First-principles data

We ran LDA on RbCuVN2 [P-4m2] (on the lattice of KCuVN2) and found that its magnetization M is 0.00 Bohr magnetons per atom.
When orthorhombic NaCrRhO4 [No. 74] is calculated with r²SCAN, the magnetization M is 0.00 Bohr magnetons per atom.
We ran PBE on tetragonal Fe3Co2Ni [No. 123] (+3% (001) biaxial strain, out-of-plane dimension fixed) and found that its magnetization M is 2.10 Bohr magnetons per atom.
When monoclinic H4MnO2BrCl [No. 8] (uniaxially strained by +1.5% along [010]) is calculated with PBE, the magnetization M is 0.56 Bohr magnetons per atom.
We ran LDA on tetragonal CrFeCo3Cu3 [No. 115] and found that its magnetization M is 0.74 Bohr magnetons per atom.
When orthorhombic PtAgCuNi [No. 47] is calculated with WC (remark: doubtful), the magnetization M is 0.00 Bohr magnetons per atom.
When trigonal CdMnTe2 [No. 156] (in the unit cell of CdZnTe2) is calculated with PW91, the magnetization M is 1.25 Bohr magnetons per atom.
When BaFe2P2I2 [Immm] (spins ferromagnetic) is calculated with r²SCAN, the magnetization M is 0.39 Bohr magnetons per atom.
We ran PBEsol on W2Re2SeTe7 [P3m1] and found that its magnetization M is 0.10 Bohr magnetons per atom.
We ran PBEsol on alpha-Sr2VO4 [No. 139] and found that its magnetization M is 0.12 Bohr magnetons per atom.
When tetragonal Cu2MnSnO4 [No. 121] is calculated with LDA, the magnetization M is 0.57 Bohr magnetons per atom.
We ran r²SCAN on Mo4AlS8 [F-43m] (+1.5% biaxial strain in the (001) plane) and found that its magnetization M is 0.08 Bohr magnetons per atom.
We ran r²SCAN on cubic Co4AlSiO8 [No. 216] and found that its magnetization M is 0.93 Bohr magnetons per atom.
When orthorhombic ZrFeGe2 [No. 71] is calculated with PBE, the magnetization M is 0.33 Bohr magnetons per atom.
We ran PBEsol on rutile VO2 and found that its magnetization M is 0.33 Bohr magnetons per atom.
When LiCuVO4 (Imma) is measured, the saturation moment per atom is 0.1643 μB (single crystal, in a saturating field, along c, 1.3 K, pulsed-field magnetisation). We ran r²SCAN on orthorhombic LiCuVO4 and found that its magnetization M is 0.14 Bohr magnetons per atom.
When CaCu5-type ThNi5 ((0001)-plane biaxial strain: +0.75%) is calculated with PBEsol, the magnetization M is 0.17 Bohr magnetons per atom.
When MgMn6Sn6 [P6/mmm] (+2% biaxial strain in the (0001) plane) is calculated with PBEsol, the magnetization M is 1.02 Bohr magnetons per atom.
When tetragonal FeGa2 [No. 123] (in the unit cell of FeSi2) is calculated with r²SCAN, the magnetization M is 0.25 Bohr magnetons per atom.
When orthorhombic VNiGe [No. 62] is calculated with PBE, the magnetization M is 0.00 Bohr magnetons per atom.
When CeTi2Ga2Sb [P4mm] (at 2 GPa) is calculated with PBE, the magnetization M is 0.14 Bohr magnetons per atom.
When monoclinic LiNi3F7 [No. 15] is calculated with PBE+U, the magnetization M is 0.00 Bohr magnetons per atom.
When a two-dimensional (2D) nanosheet of VS2 (in the unit cell of SnS2) is calculated with HSEsol, the magnetization M is 0.33 Bohr magnetons per atom.
When hexagonal Cu2OSe [No. 187] (external pressure of 6 GPa) is calculated with PBE, the magnetization M is 0.05 Bohr magnetons per atom.